First-principles data

Experimentally, C (Fd-3m) has a volume of 5.67 Å³/atom (313 K, diffraction). We ran r2SCAN meta-GGA on carbon (C) [Fd3̄m, no. 227] and found that its average volume per atom is 6 Å³ per atom.